Calculated properties

| Compound | Space group | Case | Functional | Remark | Result | experimental value |
|---|---|---|---|---|---|---|
| orthorhombic ZrTiO4 (zirconium titanate) | No. 65 | -1.6% biaxial strain in the (100) plane | DFT-LDA | - | volume per atom 11.0 Å³/atom | - |
| wurtzite aluminum nitride | No. 186 | -1.2% uniaxial strain along [0001] | DFT (PBEsol) | - | calculated energy band gap 4.09 eV | unstrained AlN (P63mc): band gap = 6.19 eV (7 K) |
| tetragonal Rb2CaZnF6 | No. 123 | - | DFT (PBEsol) | - | formation enthalpy -3.00 eV per atom | - |
| rhombohedral CdHgSSe | No. 160 | +0.8% uniaxial strain along [0001] | PET-OMAD-S (machine-learned potential) | - | lowest zone-centre optic mode frequency (negative when imaginary) 25.14 cm^-1 | - |
| rhombohedral Al2PAs | No. 160 | -1.5% uniaxial strain along [1-100], other dimensions held | GW (G0W0@PBE) | - | calculated energy band gap 1.91 eV | - |
| cuprite (cuprous oxide) | - | - | DFT (PBE) | doubtful | bulk elastic modulus 111 GPa | bulk modulus = 111.96 GPa (Cu2O type, adiabatic, Hill average from single-crystal elastic constants, ultrasonic pulse) |
| Ga3PSb2 | Imm2 | - | PBE0 | - | calculated min. direct gap 1.698 eV | - |
| rhombohedral GePb3C4 | No. 160 | - | DFT (PBEsol) | - | volume per atom 16.4 Å³/atom | - |
| hexagonal GeC (germanium carbide) | No. 194 | at 1.5 GPa | GFN1-xTB (tight binding) | without LO-TO splitting | highest Γ-point phonon frequency 823 cm^-1 | - |
| defect chalcopyrite cadmium gallium selenide | - | - | PBE+D3(BJ) | - | hole eff. mass (directional harmonic avg.) 0.283 mₑ | - |
| TaPt2Se6 | C2/m | - | r2SCAN+rVV10 | - | calculated energy band gap 0.00 eV | - |
| Li2VSe2 | P-4m2 | P-4m2 order with 33% unlike pairs | PET-OMat-S (machine-learned potential) | - | volume per atom 20.3 Å³/atom | - |